DFT results

When Cl$_{5}$Cs$_{2}$ISn$_{2}$ (Amm2, #38) is calculated with r²SCAN+rVV10, the volume is 36.4 Å³ per atom.
We ran DFT (r2SCAN) on CuGeAsTe (Pmn21) and found that its volume is 24.3 Å³ per atom.
We ran DFT (r2SCAN) on erbium zinc sulfide (Er$_{2}$ZnS$_{4}$) (Pnma, #62) and found that its volume is 23.3 Å³ per atom.
We ran DFT (r2SCAN) on body-centered cubic Zr and found that its volume is 22.9 Å³ per atom. When it is measured, the volume is 23.72 Å³/atom (diffraction).